DFT results

compound, space group, case, experiment, method, calculated energy gap [eV]
hafnium diselenide, -, "two-dimensional structure, in the TiSe2 lattice", -, rVV10, 0.00
β-NaFeO2-type zinc germanium nitride, -, -, "band gap 3.3 eV (orthorhombic, direct)", HSE06@PBE, 2.99
InGaN2, P-4m2, +4.5% uniaxial strain along [001], "In0.5Ga0.5N (alloy, wurtzite, P63mc): band gap 1.75 eV (film, 295 K, optical absorption)", HSE06@PBE, 1.19
beta-tetraphosphorus pentasulfide, -, [001] axis strained uniaxially by +1.5%, -, PBE0, 4.07
MoSSe, -, two-dimensional structure, -, PW91, 1.51
MoW2GeSi5, I4mm, -, -, DFT (PBEsol), 0.00
Au2SrO4, I4_1/a, -, -, HSE06@PBE, 3.23
Ta3HfO8, Pmmm, [010] axis strained uniaxially by -1.5%, -, DFT (PBE), 0.00
PbBaH6, R-3m, P = 8 GPa, -, DFT (PBEsol), 0.00
MoSnS4, P-6m2, [0001] axis strained uniaxially by +4.5%, -, HSE06@PBE, 0.44
Ge3Hf3N8, P-6, -, -, HSE06@PBE, 2.90
Hf2Ba2P3I3, P-6m2, -, -, DFT-LDA, 0.00